Calculated properties

GaAlO<sub>3</sub> (R-3) (at 12 GPa) was studied in GGA-PBE, where its calculated smallest direct gap equals 4.458 eV. In the lab, GaAlO3 (alloy, R-3c) shows a band gap of 6.45 eV (film, XPS energy-loss onset).